Computed values

Within DFT-PBEsol, Ba2Mn2FeCoP4 [C222] is found to have a bulk modulus B_0 of 96 GPa. Within MACE-MPA-0 (machine-learned potential), Cu2HgSnS2Te2 [Fmm2] is found to have a bulk modulus B_0 of 46 GPa. Within DFT-HSE06, Nb2Zn [P4/nmm] is found to have a bulk modulus B_0 of 140 GPa. La2OTeS [Ima2] was studied in DFT-PBEsol, where its bulk modulus B_0 equals 71 GPa. WCuAl4 [P4/mmm] was studied in DFT-PBEsol, where its bulk modulus B_0 equals 110 GPa. Within MACE-MPA-0+D3(BJ) (machine-learned potential), BeCdZn4S2TeSe3 [P1] is found to have a bulk modulus B_0 of 63 GPa. LaY3 [P-6m2] was studied in SevenNet-l3i5 (machine-learned potential), where its bulk modulus B_0 equals 36 GPa. Within DFT-PBEsol, Ca2La4PdPt5 [I4/mmm] is found to have a bulk modulus B_0 of 81 GPa. MgSO4 [Cmcm] was studied in DFT-PBEsol, where its bulk modulus B_0 equals 71 GPa. Experiment gives it a bulk modulus of 64.11 GPa (neutron powder diffraction to 6.4 GPa at room temperature). Within SevenNet-l3i5 (machine-learned potential), Ga2BAlN3P [Pm] is found to have a bulk modulus B_0 of 142 GPa. HfTiMnRh [P4mm] was studied in DFT-HSE06, where its bulk modulus B_0 equals 194 GPa. In3AlAs2P2 [Fmm2] was studied in DFT-r2SCAN, where its bulk modulus B_0 equals 68 GPa. Within MACE-MPA-0 (machine-learned potential), Ti2HfNbRu4 [P4/mmm] is found to have a bulk modulus B_0 of 197 GPa. Within DFT-PBEsol, lutetium tantalate [Cmc2_1] is found to have a bulk modulus B_0 of 107 GPa. Within DFT-HSE06, TiNbGa2As2 [P4mm] is found to have a bulk modulus B_0 of 126 GPa. Within DFT-r2SCAN, rubidium iodide [P6_3/mmc] is found to have a bulk modulus B_0 of 11 GPa. Experiment gives RbI (Fm-3m) a bulk modulus of 10.6 GPa (300 K). SnHg3Se2Te2 [Fmm2] was studied in DFT-PBEsol, where its bulk modulus B_0 equals 53 GPa. HfNbO4 [I-4m2] was studied in AM05, where its bulk modulus B_0 equals 178 GPa. Within PET-OMat-S (machine-learned potential), Mg2ScAu [P4mm] is found to have a bulk modulus B_0 of 57 GPa. Within DFT-r2SCAN, rhodium metal is found to have a bulk modulus B_0 of 284 GPa. Experimentally, Rh (Fm-3m) has a bulk modulus of 266.5 GPa (300 K). CaCoRuGe2 [I-4m2] was studied in PET-OMat-S (machine-learned potential), where its bulk modulus B_0 equals 98 GPa. Y2Mn3NiGe4 [C222] was studied in PET-OMat-S (machine-learned potential), where its bulk modulus B_0 equals 99 GPa. CdHg2ZnTe4 [P3m1] was studied in DFT-PBEsol, where its bulk modulus B_0 equals 43 GPa. Within PET-OMat-S+D3(BJ) (machine-learned potential), RbAgZnS2 [C2/c] is found to have a bulk modulus B_0 of 45 GPa.